Calculated properties

We ran PBE+D3(BJ) on Al3 Ga1 In2 P6 [P31m] (remark: doubtful: it includes the strain energy of another functional's geometry) and found that its enthalpy of formation is -0.40 eV atom⁻¹.
We ran MACE-MPA-0 (machine-learned potential) on La3In4Cl [I4/mcm] and found that its volume is 28.7 Å^3/atom.
We ran r2SCAN+D3(BJ) on an ultrathin sheet of Al1 Se1 [C2/m] (2 layers) and found that its electron effective mass is 0.38 m_e.
We ran LAK on Nb2VSnO8 [Imm2] and found that its calculated bandgap is 0.00 eV.
When a neutral H interstitial in HfTaN2 [P-6m2] (36-atom cell, from the pure elements) is calculated with DFT (PBE), the formation enthalpy is 0.36 eV.
We ran DFT (r2SCAN) on a neutral V_{As} center (site 2 of 5) in As5 Ga3 In3 Sb1 [P3m1] (48-atom cell, from the pure elements) and found that its formation enthalpy is 3.12 eV.
When the (110) surface of YPtSb [F-43m] (13.8 Å film) is calculated with DFT (r2SCAN), the average nearest-neighbor distance is 2.784 Å, the distance between the top and bottom atomic planes of the slab is 11.90 Å and the shortest interatomic distance is 2.679 Å.
We ran DFT (PBE) on a (112̄0) slab of In2 P1 Sb1 [R3m] (6.5 Å film) and found that its calculated E_g (direct) is 0.561 eV.
We ran DFT-LDA on Ge2 Pb1 Si2 Sn3 [Fmm2] and found that its volume is 27.5 Å^3/atom.
When Cl2 Mg1 Na4 Te2 [I4/mmm] is calculated with DFT-LDA, the volume is 24.3 Å^3/atom.
When a neutral Sc_{In} center in In1 N2 Sc1 [R3̄m] (28-atom cell) is calculated with DFT (r2SCAN), the average outward displacement of the defect's nearest neighbors is -0.045 Å and the greatest distance moved by any host atom is 0.051 Å.
We ran DFT (PBE) on Se1 Te5 [C2] and found that its volume is 33.9 Å^3/atom.
We ran DFT (r2SCAN) on a (112̄0) slab of C1 Hf2 N3 Ti2 [R3̄m] (7.8 Å film) and found that its DOS within ~0.2 eV of E_F is 0.447 states/eV per atom.
When a neutral V_{Al} center (site 2 of 3) in Al5 In1 N6 [P2/m] (24-atom cell, from the pure elements) is calculated with LAK (remark: doubtful: it includes the strain energy of another functional's geometry), the formation enthalpy is 7.21 eV.
We ran DFT (r2SCAN) on a neutral V_{Li} center in Heusler LiPd₂Ge [Fm3̄m] (32-atom cell, from the pure elements) and found that its formation enthalpy is 1.24 eV.
When Mo1 Ni2 Pt2 Ti1 [Cm] is calculated with MACE-MPA-0 (machine-learned potential), the shear modulus (VRH average) is 87.11 GPa and the modulus of elasticity (Hill average) is 232.1 GPa.
When Cd1 Mg4 S5 [I4̄m2] is calculated with DFT (PBEsol), the minimum optical phonon frequency ω_min at the Γ point (imaginary modes negative) is 52.51 1/cm.
We ran DFT (PBEsol) on a (0 1 0) slab of Al2 As3 Ga1 In3 P3 [Cm] (18.4 Å film) and found that its surface formation energy is 0.75 J/m2.
We ran PET-MAD-S 1.6 (machine-learned potential) on a (112̄0) slab of Cu1 Ta1 [P6̄m2] (9.8 Å film) and found that its surface formation energy is 1.88 J/m2.
We ran DFT-LDA on the (010) surface of HfZrSi2 [Pmc21] (15.7 Å film) and found that its workfunction is 4.10 eV.
In the lab, bulk HfO2 (monoclinic, P21/c) shows a smallest direct gap of 5.61 eV (powder, 300 K, diffuse reflectance). When a (1 0 0) slab of ferroelectric orthorhombic HfO₂ (10.4 Å film) is calculated with HSEsol (remark: doubtful: the cells may differ in a second way, such as a distortion that only some of them made, so their differences needn't come from the stated change), the calculated E_g (direct) is 5.626 eV.
We ran DFT (PBEsol) on C5 Ta8 [R3̄m] and found that its DOS within ~0.4 eV of E_F is 0.413 states/eV per atom.
We ran RPBE on a (1 0 0) slab of B2 Fe1 Ni1 [Pmn2₁] (6.1 Å film) (remark: doubtful) and found that its workfunction is 4.79 eV.
We ran DFT (PBEsol) on the (100) surface of GaAl3N4 [Pmn21] (6.3 Å film) and found that its surface formation energy is 2.26 J/m2.